DFT results

compound	symmetry	system	method	remark	result	expt.
Ga3ScAl2N6	P31m	(10-10) surface, 4.8 Å film	PBE	doubtful: it includes the strain energy of another functional's geometry	surface energy γ 2.10 J m⁻²	-
Ag2GaLi (1 1 0)	Fm-3m	4.5 Å slab	SevenNet-l3i5 (machine-learned potential)	-	surface energy γ 0.62 J m⁻²	-
B2 ruthenium aluminide (1 1 0)	-	10.5 Å slab	AM05	-	calculated bandgap energy 0.00 eV	bulk RuAl (Pm-3m): band gap 0 eV (metallic, no gap)
AlB2N3 (1 0 0)	Imm2	5.5 Å slab	LDA	-	ionization energy 6.05 eV	-
Cl7Mn2Rb3	I4/mmm	neutral Mn self-interstitial, 24-atom simulation cell	r2SCAN	-	calculated largest gap near EF 1.381 eV; calculated E_LUMO − E_HOMO 0.000 eV	-
CdI2-type hafnium disulfide	-	two-dimensional crystal, 3L	HSE06@PBE	-	conduction band minimum below the vacuum level 4.86 eV	-
PdSSe (1 0 0)	Pca21	5.8 Å slab	PBEsol	-	calculated bandgap energy 0.72 eV	bulk PdSSe (alloy, Pbca): band gap 0.65 eV
BaSrZr2O6	Amm2	-	rigid-ion Morse (force field)	doubtful	compression modulus 160 GPa	-
PtZnZr4 (1 0 0)	C2/m	21.4 Å slab	LDA	-	D(E) averaged from about 0.2 eV below to about 0.2 eV above EF 1.009 states/eV per atom	-
ScAlN2	R-3m	neutral Al vacancy, 28-atom cell	RPBE	doubtful	net magnetic moment of the simulation cell (spin only) 0.185 Bohr magnetons; highest spin moment of any atom 0.031 Bohr magnetons	-
CdInO4Sc (11-20)	R3m	8.5 Å slab	PBE	-	ionization energy 5.18 eV	-
Nb2Ta3	C2/m	-	MACE-MPA-0 (machine-learned potential)	-	compression modulus 182 GPa	-
AlAs3GaIn	Pm	neutral vacancy on the As sublattice (site 2 of 6), 24-atom simulation cell	PBE+D4	doubtful	net magnetic moment of the simulation cell (spin only) 0.018 Bohr magnetons; highest spin moment of any atom 0.004 Bohr magnetons	-
tetragonal TlInSe2	I4/mcm	-	HSE06@PBE	-	calculated minimum direct energy gap 0.885 eV	smallest direct gap 1.36 eV (TlSe type, single crystal, forbidden direct transition fit, optical absorption)
B2CoNi	P21/m	-	PBEsol	-	calculated bandgap energy 0.00 eV	-
CoFe2Ni	Cmcm	-	PBEsol	-	D(E) averaged from about 0.2 eV below to about 0.2 eV above EF 0.853 states/eV per atom; spin polarization ratio near the Fermi energy -64.67 %; highest spin moment of any atom 2.679 Bohr magnetons	-
Al4Hf2C5	C2/m	Ta substituting for Hf, 1 in 6	LAK	doubtful: it includes the strain energy of another functional's geometry	substitution energy 0.75 eV	-
Nb2Mo3	C2/m	-	LDA	-	D(E) averaged from about 0.2 eV below to about 0.2 eV above EF 0.555 states/eV per atom	-
HfW (1 1 0)	Pm-3m	14.0 Å slab	MACE-MPA-0 (machine-learned potential)	-	surface energy γ 2.19 J m⁻²	-
indium (0 0 1)	Fm-3m	16.8 Å slab	PW91	-	workfunction 3.92 eV	In (I4/mmm): work function 4.12 eV
bismuth telluride	R-3m	two-dimensional crystal, 1-layer	HSE06	-	calculated bandgap energy 1.58 eV	Bi2Te3 (rhombohedral tetradymite, R-3m): band gap 0.14 eV (film, 10 layers, 300 K, ARPES)
ferric oxide (0001)	R-3c	4.4 Å slab	PBEsol	doubtful	workfunction 4.03 eV	Fe2O3 (α, R-3c): work function 5.4 eV (single crystal, (0001) face, polished and annealed)
HfZrO4	Pc	-	PBEsol	-	lattice parameter a 5.044 Å; lattice parameter b 5.022 Å; c lattice constant 5.228 Å; theoretical density 8.368 g/cm3; mean distance to the closest neighbouring atom 2.056 Å; ∠(a, c) of the conventional cell 90.15 deg	-
perovskite RbMnF3	Pm-3m	-	LDA+U	-	highest spin moment of any atom 4.659 Bohr magnetons	-